First-principles data

HSE06 hybrid DFT predicts that Au5Si3 (space group P4/mmm, #123) has a ΔE_f of 0.25 eV atom⁻¹.
r2SCAN+rVV10 predicts that In2O3 (space group Cmc2_1, #36) ((001) biaxial strain, ε = -3%) has a volume per atom of 17.7 A^3/atom. When unstrained In2O3 (R-3c) is measured, the volume is 12.61 Å³/atom (diffraction).
r2SCAN+rVV10 predicts that Nb3Ni2 (space group P63/mmc) (+2.25% shear strain between [11-20] and [0001]) has a DOS within ~0.2 eV of E_F of 1.102 states/eV per atom, a total energy per atom referenced to zero strain of 1.967 meV per atom and a σ_shear of 1.686 GPa.
MACE-MPA-0 (machine-learned potential) predicts that Rh4PdNi (space group Amm2) has a lowest zone-center optical phonon frequency (negative if imaginary) of 82.12 cm-1.
SevenNet-l3i5+D3(BJ) (machine-learned potential) predicts that AlGeNO2 (space group Imma) (remark: without LO-TO splitting) has a maximum zone-center phonon frequency (no LO-TO splitting) of 836 cm-1.
DFT (PBEsol) predicts that NiPd2CuSn4 (space group C2/m, #12) (-1.2% [001] uniaxial strain) has a DOS within ~0.2 eV of E_F of 0.466 states/eV per atom, a total energy per atom referenced to zero strain of 0.589 meV per atom and a uniaxial tensile stress (negative in compression) of -0.788 GPa.
r2SCAN+rVV10 gives Pb4Cd2O4BrCl3 (space group P1, #1) ((010) biaxial strain, ε = -0.75%) a longest O bond length in the first coordination shell of 2.339 Å and an out-of-plane strain ε_⊥ for the (010) orientation of 0.722 %.
r2SCAN meta-GGA gives Mo4WAl (space group C2/m) a minimum distance from Mo to its nearest neighbors of 2.668 Å and a longest Mo bond length in the first coordination shell of 3.210 Å.
r2SCAN meta-GGA predicts that CoIrGe2 (space group P2_1, #4) has a minimum distance from Co to its nearest neighbors of 2.309 Å and a longest Co bond length in the first coordination shell of 2.971 Å.
DFT (PBEsol) gives monoclinic NbTe2 (space group C2/m, #12) ((010) biaxial strain, ε = +1.5%) a volume per atom of 25.6 A^3/atom. Experimentally, unstrained NbTe2 (C2/m) has a volume of 26.20 Å³/atom (diffraction).
PBE0 gives Rb2AuBi (space group Cmcm) a calculated E_g^dir of 2.134 eV.
r2SCAN meta-GGA predicts that Ta5Nb3Mn4In4 (space group I4mm, #107) (under 2.5 GPa) has a DOS within ~0.4 eV of E_F of 0.633 states/eV per atom.
r2SCAN-L predicts that Pt6AgAu (space group P4/mmm, #123) ((001) biaxial strain, ε = +1.5%) (remark: doubtful) has a total energy per atom referenced to zero strain of 3.700 meV per atom.
HSE06 hybrid DFT predicts that CdSiAsP (space group I212121) (remark: doubtful: it includes the strain energy of another functional's geometry) has a ΔE_f of -0.23 eV atom⁻¹.
r2SCAN meta-GGA gives Sc2Au2Cd3 (space group R-3m) (-3.6% biaxial strain in the (0001) plane, other dimensions held) a DOS within ~0.2 eV of E_F of 0.374 states/eV per atom, a total energy per atom referenced to zero strain of 42.52 meV per atom and an average in-plane stress (tensile positive) of -9.787 GPa.
r2SCAN meta-GGA predicts that BaMg2Ni3 (space group P4/mmm, #123) has a crystallographic density D_x of 5.724 g cm⁻³, a mean nearest-neighbor separation of 2.698 Å, an a-axis lattice constant of 3.283 Å, a lattice parameter c of 9.743 Å and a d_avg (Ni site to first-shell neighbours) of 2.642 Å.